Simulation summary

Calculations on HfTa [Pm-3m, no. 221] with PBEsol yield a N(E) within ~0.2 eV of E_F of 1.809 states/eV per atom and a mean Fermi velocity ⟨v_F⟩ of 4.420 10⁵ m/s.
Calculations on UAsS [P4/nmm, no. 129] with PBEsol yield an atomic volume of 19.1 Å³ per atom. Experiment gives it a volume of 20.18 Å³/atom (diffraction).
Calculations on LiHfRhPb [F-43m, no. 216] with HSE06 yield a calculated bandgap energy of 1.57 eV.
Calculations on HfWTi2Si4 [Pmm2] with HISS (remark: without LO-TO splitting) yield a highest optical phonon frequency at Γ of 454 cm⁻¹.
Calculations on CoNiV4Se8 [P-1] with PBEsol yield an atomic volume of 16.2 Å³ per atom.
Calculations on In₇Te [Fm-3m, no. 225] (+1.5% uniaxial strain along [110]) with PBEsol (remark: doubtful: the k-mesh, or the interpolation on it, may be too coarse) yield a N(E) within ~0.2 eV of E_F of 0.386 states/eV per atom, an E_strained − E_unstrained of 0.578 meV atom⁻¹ and a uniaxial tensile stress (negative in compression) of 0.511 GPa.
With GFN1-xTB (tight binding), we obtain for TiMo2TaSe8 [P-6m2] (remark: doubtful: it relaxed to a cell whose proportions differ from the given one's by over 8%) a N(E) within ~0.4 eV of E_F of 0.549 states/eV per atom.
With vdW-DF3-opt2, we obtain for Ti₅Pd [P4/mmm, no. 123] (+1.6% uniaxial strain along [001], other dimensions held) a N(E) within ~0.2 eV of E_F of 1.299 states/eV per atom.